Cs2PtI6 (Fm-3m) was studied in r2SCAN+rVV10, where its V/N equals 40.7 Å^3/atom. Measurements on it find a volume of 38.59 Å³/atom (diffraction).

HfGe4SiN8 (R3m) was studied in PET-OMAD-S (machine-learned potential), where its V/N equals 10.3 Å^3/atom.

B1 Fe1 Ni1 (Fmmm) was studied in MACE-MPA-0 (machine-learned potential), where its V/N equals 8.9 Å^3/atom.

Cr3Si-type Mo₃Si was studied in PET-OMat-S (machine-learned potential), where its V/N equals 14.7 Å^3/atom. In the lab, it shows a volume of 14.61 Å³/atom (diffraction).

Se1 Sn1 (P4₂/mmc) was studied in r2SCAN+rVV10, where its V/N equals 29.3 Å^3/atom. Experimentally, Se1 Sn1 (Fm-3m) has a volume of 27.27 Å³/atom (diffraction).

Fe2 O6 Sr1 Zr1 (P4/mmm) was studied in DFT-LDA, where its V/N equals 9.9 Å^3/atom.

Within SevenNet-l3i5 (machine-learned potential), PbSbS2Br (C2/m) is found to have a V/N of 29.6 Å^3/atom.

Al1 Ga2 Sb3 (P3m1) was studied in PBEsol+D3, where its V/N equals 28.7 Å^3/atom.